First-principles data

In the lab, WO3 (P6/mmm) at ambient pressure shows a volume of 14.99 Å³/atom (diffraction). According to PBEsol, hexagonal WO3 (space group P6/mmm, #191) (at 20 GPa) has an atomic volume of 13.6 Å³/atom.

At the AM05 level, trigonal TaSiC2 (space group P3m1, #156) (+1.5% biaxial strain parallel to (0001)) shows an atomic volume of 12.3 Å³/atom.

At the PET-OMAD-S+D3(BJ) (machine-learned potential) level, NaGaBr4 (space group Cmcm) shows an atomic volume of 30.2 Å³/atom.

According to PBE+D3(BJ), RbNaHI (space group P4mm) (+2% uniaxial strain along [001]) has an atomic volume of 33.3 Å³/atom.

At the PET-OMat-S (machine-learned potential) level, Co4N (space group P-43m) shows an atomic volume of 10.5 Å³/atom.

In the lab, Cs (Im-3m) shows a volume of 111.66 Å³/atom (78 K, diffraction). At the PBE level, hexagonal close-packed Cs shows an atomic volume of 117.2 Å³/atom.

Measurements on unstrained LaGa2 (P6/mmm) find a volume of 23.71 Å³/atom (diffraction). At the AM05 level, LaGa2 (space group P6/mmm) (+1.5% biaxial strain in the (0001) plane) shows an atomic volume of 23.5 Å³/atom.

At the MACE-MPA-0 (machine-learned potential) level, CsCl-type LiAu (space group Pm-3m) shows an atomic volume of 15.4 Å³/atom.

Experiment gives SrTiO3 (Pm-3m) a volume of 11.91 Å³/atom (diffraction). According to r2SCAN+rVV10, tetragonal SrTiO3 (space group P4mm, #99) has an atomic volume of 11.8 Å³/atom.

Measurements on unstrained InGaO3 (P63/mmc) find a volume of 11.42 Å³/atom (diffraction). At the MACE-MPA-0 (machine-learned potential) level, rhombohedral InGaO3 (space group R-3, #148) (-1.6% biaxial strain parallel to (0001)) shows an atomic volume of 11.3 Å³/atom.

At the SevenNet-l3i5 (machine-learned potential) level, orthorhombic WMo2 (space group Fmmm, #69) shows an atomic volume of 16.0 Å³/atom.

At the MACE-MPA-0 (machine-learned potential) level, Cu2ClI (space group R-3m) shows an atomic volume of 20.3 Å³/atom.

According to rVV10, tetragonal Pb2TiSnO6 (space group P4mm, #99) has an atomic volume of 14.5 Å³/atom.

According to PBEsol, orthorhombic ordered Zr0.5Ti0.5Si (space group Cmmm, #65) has an atomic volume of 15.8 Å³/atom.

Experiment gives BaO2 (I4/mmm) a volume of 16.33 Å³/atom (diffraction). At the PET-OMat-S (machine-learned potential) level, orthorhombic BaO2 (space group Cmcm, #63) (remark: doubtful: it relaxed to a cell whose proportions differ from the given one's by over 8%) shows an atomic volume of 21.8 Å³/atom.

At the MACE-MPA-0 (machine-learned potential) level, rhombohedral Si5CGe4 (space group R3m, #160) (uniaxially strained by +1% along [0001]) shows an atomic volume of 19.7 Å³/atom.

According to PBE, CsLuS2O8 (space group C2/m) (+1.5% biaxial strain in the (100) plane) has an atomic volume of 19.1 Å³/atom.

As measured, LaAlGe (I41md) has a volume of 23.23 Å³/atom (diffraction). At the PBEsol level, LaAlGe (space group I41md) shows an atomic volume of 22.8 Å³/atom.

According to SevenNet-l3i5 (machine-learned potential), tetragonal KScIrO4 (space group I4mm, #107) has an atomic volume of 13.0 Å³/atom.

According to PBE, trigonal ZnSiSb2 (space group P3m1, #156) (uniaxially strained by +2.4% along [0001]) has an atomic volume of 29.1 Å³/atom.

According to PBEsol, Y2InN3 (space group Immm) has an atomic volume of 13.8 Å³/atom.

At the PBE level, rhombohedral PbSnCSe (space group R3m, #160) (at 2 GPa) shows an atomic volume of 26.4 Å³/atom.

At the PBE level, rhombohedral Au4Cd (space group R-3m, #166) shows an atomic volume of 18.5 Å³/atom.

Measurements on unstrained CoFe (Pm-3m) find a volume of 11.66 Å³/atom (diffraction). At the LDA level, cubic CoFe (space group Pm-3m, #221) (uniaxially strained by -1% along [111]) shows an atomic volume of 10.6 Å³/atom.

At the PBEsol level, monoclinic ordered NbAs0.5P0.5 (space group Pc, #7) (+1.5% biaxial strain parallel to (001)) shows an atomic volume of 16.6 Å³/atom.

According to r2SCAN, Y3Sc2InN6 (space group Cm) has an atomic volume of 13.3 Å³/atom.

In experiments on AlN (P63mc), the volume is 10.43 Å³/atom (diffraction). According to PBE, wurtzite AlN (space group P6_3mc, #186) has an atomic volume of 10.7 Å³/atom.

According to r2SCAN, W5Mo3 (space group P2) (at 4 GPa) has an atomic volume of 15.7 Å³/atom.

According to PBEsol, orthorhombic InAlPSb (space group Pmm2, #25) has an atomic volume of 27.0 Å³/atom.

According to PET-MAD-S 1.6 (machine-learned potential), hexagonal ordered W0.8Mo0.2N (space group P-6m2, #187) has an atomic volume of 10.1 Å³/atom.

According to PBEsol, cubic BiSb (space group Pm-3m, #221) has an atomic volume of 28.2 Å³/atom.

According to GFN1-xTB (tight binding), tetragonal Al4PSbAs2 (space group I-4, #82) (+2.4% biaxial strain parallel to (001)) has an atomic volume of 22.7 Å³/atom.